formula  space group  system  theory  formation energy per atom [eV atom⁻¹]  expt.
Br₆ScY  R3, no. 146  -  r2SCAN+D4  -2.05  -
LiCuS  P63/mmc  -  r2SCAN+rVV10  -0.79  -
CsLiPb2Te3  R3m  -  r2SCAN+rVV10  -0.80  -
AlAuSr  P4/nmm, no. 129  -  r2SCAN  -0.66  -
BaZn₅  Cmcm, no. 63  -  r2SCAN  -0.26  -
Sc2TlC  P63/mmc  -  r2SCAN  -0.64  -
SrSi2  P-3m1  no spin  r2SCAN  -0.42  SrSi2 (I41/amd): formation enthalpy -120.9 kJ/mol (298 K, Knudsen effusion mass spectrometry and weight loss)
CNTh₂  I4₁/amd, no. 141  -  r2SCAN  -1.10  -
B₂IrLu  Pnma, no. 62  -  r2SCAN  -0.84  -
CaLa3ON3  R3m  -  r2SCAN+rVV10  -1.97  -
F₄H₁₀Mg₇  C2/m, no. 12  -  HSE06  -1.16  -
HgO₆SrTi₂  Pmc2₁, no. 26  -  r2SCAN  -2.76  -